Tl4Ta2S11 (P-1): calculated and measured properties

Volume. Calculations give 25.06 Å³/atom with DFT (PBEsol), 25.01 Å³/atom with vdW-DF-cx, 25.57 Å³/atom with optB86b-vdW, 31.3 Å³/atom with B3LYP, 25.77 Å³/atom with rev-vdW-DF2, 26.77 Å³/atom with DFT (r2SCAN), 29.35 Å³/atom with BEEF-vdW, 28.13 Å³/atom with hybrid DFT (HSE06), 25.6 Å³/atom with r2SCAN+D3, 28.55 Å³/atom with DFT (PBE), 27.03 Å³/atom with r2SCAN0, 26.32 Å³/atom with rVV10, 28.15 Å³/atom with PBE0 and 23.42 Å³/atom with DFT (LDA). Measurements give 25.74 Å³/atom (diffraction).